Simulation summary

Crystal & Space group & Case & Theory & Remark & Result & observed \\
\hline
FeO (iron(II) oxide) & R-3m & - & r2SCANh & - & calculated lowest direct bandgap 1.81 eV; mass per unit volume 6.03 g/cm^3 & FeO (cubic, Fm-3m): density = 5700 kg/m³ (298 K) \\
calcium copper manganese oxide (CaCu3Mn4O12) & Im-3 & - & PBE+U & - & largest atom-resolved magnetic moment 3.34 μB; magnetization 0.86 T; abs(P(EF)) 77 %; lowest energy among non-FM spin configurations, referenced to FM 31 meV per magnetic atom & - \\
cobalt fluoride (Co2F7) & Cmcm & - & r2SCAN+U & the magnetic order is undecided & largest atom-resolved magnetic moment 3.27 μB; magnetization 0.10 T & - \\
Si3I6Cl2 & C2 & - & rev-vdW-DF2 & - & mass per unit volume 3.73 g/cm^3 & - \\
U5Co9B4 & P6/mmm & - & DFT (r2SCAN) & - & heat of formation -0.19 eV/atom & - \\
RbRu(CO3)2 & R-3 & - & r2SCANh & - & heat of formation -1.47 eV/atom & - \\
IrF3 & R-3c & no spin & DFT (r2SCAN) & - & G-modulus 30 GPa; Young's modulus of elasticity 78 GPa & - \\
Ca3Lu2Ge3O12 & Ia-3d & - & r2SCANh & - & calculated band gap 4.86 eV & - \\
cesium bismuth copper chloride (Cs2BiCuCl6) & P4mm & - & HSEsol & - & calculated band gap 1.15 eV & - \\
K2NiF4-type Ba2ZrO4 & - & - & DFT (r2SCAN) & - & bulk modulus B0 117 GPa & - \\
RbLiGe2S5 & P2221 & - & r2SCAN+rVV10 & - & mass per unit volume 3.18 g/cm^3; decomposition energy (negative if stable) 44 meV/atom; atomization energy per atom 3.71 eV/atom & - \\
Cs3CuI2F3 & P-1 & - & DFT (r2SCAN) & - & heat of formation -2.05 eV/atom & - \\
sodium iron fluoride (NaFe2F6) & P2 & - & r2SCAN+U & - & mass per unit volume 3.68 g/cm^3; decomposition energy (negative if stable) 13 meV/atom & - \\
Mn5P2Se2 & P-4m2 & - & DFT (r2SCAN) & - & calculated lowest direct bandgap 0.81 eV & - \\
yttrium phosphide (Y4P3) & I4/mmm & - & r2SCAN+rVV10 & - & total magnetic moment per atom 0.00 μ_B/atom & - \\
V-Zn compound V4Zn5 & I4/mmm & - & DFT (r2SCAN) & - & G-modulus 59 GPa; Young's modulus of elasticity 151 GPa & - \\
cubic quadruple perovskite BiMn7O12 & - & - & PBEsol+DMFT at 600 K, paramagnetic & - & maximum root-mean-square z component of the instantaneous local moment in DMFT 4.02 μB; largest persistent on-site moment along one axis in the paramagnetic DMFT solution 3.9 μB; DMFT gap in the paramagnetic phase 0.0 eV & - \\
sodium rhodium arsenide (Na2Rh3As) & R-3m & - & r2SCAN+rVV10 & the magnetic order is undecided & total magnetic moment per atom 0.00 μ_B/atom & - \\
BiTeCl (bismuth tellurochloride) & P63mc & orbitals: Bi Cl Te & r2SCAN+D4 & - & exfoliation energy normalised by in-plane area 13.7 meV/Å²; Bi s-orbital character of the VBM in the freestanding monolayer 9 %; Bi p-projected share of the highest occupied states of the isolated monolayer 16 %; Cl s-orbital character of the VBM in the freestanding monolayer 1 %; Cl p-projected share of the highest occupied states of the isolated monolayer 14 %; Te s-orbital character of the VBM in the freestanding monolayer 1 % & - \\
sodium cobalt phosphide (Na2CoP) & P4/nmm & - & DFT (r2SCAN) & - & bulk modulus B0 20 GPa & - \\
rubidium molybdenum gold arsenide (Rb2Mo3AuAs3) & P21/m & - & r2SCAN+rVV10 & - & mass per unit volume 6.49 g/cm^3; decomposition energy (negative if stable) 117 meV/atom; atomization energy per atom 3.93 eV/atom; D(EF) 0.34 per eV per atom & - \\
Ba-Mg-Ir compound BaMg2Ir2 & I4/mmm & - & DFT (r2SCAN) & - & average volume per atom 22.1 A^3/atom & - \\
Y-Fe-Ni compound Y3Fe7Ni2 & R-3m & - & DFT (r2SCAN) & - & heat of formation -0.05 eV/atom & - \\
Cs2FeO(PO4) & Cc & - & r2SCAN+U & - & lowest energy among non-FM spin configurations, referenced to FM -192 meV per magnetic atom & - \\
Ba9Hf7O21(OH)4 & P1 & - & hybrid DFT (HSE06) & - & average volume per atom 14.1 A^3/atom & - \\
BiOI & P4/nmm & - & DFT-PBE & - & average volume per atom 28.1 A^3/atom & volume = 24.34 Å³/atom (295 K, diffraction) \\
iron thorium protactinium nitride (Fe2ThPaN4) & P4/mmm & - & DFT (r2SCAN) & - & heat of formation -1.17 eV/atom & - \\
K-Ir-Sn compound KIrSn4 & I4/mcm & - & DFT (r2SCAN) & - & heat of formation -0.23 eV/atom & - \\
AgMn4O8 & I4/m & - & r2SCAN+U & - & largest atom-resolved magnetic moment 2.92 μB; magnetization 1.10 T; abs(P(EF)) 100 %; lowest energy among non-FM spin configurations, referenced to FM 26 meV per magnetic atom & - \\
Y2PH3 & P-3m1 & - & r2SCANh & - & average volume per atom 13.2 A^3/atom & - \\
zinc manganese iron oxide (ZnMn3Fe2O8) & Imm2 & - & r2SCAN+U & - & heat of formation -1.87 eV/atom & - \\
vanadium molybdenum nickel boride (VMo3Ni2B4) & Amm2 & - & DFT (r2SCAN) & - & bulk modulus B0 304 GPa & - \\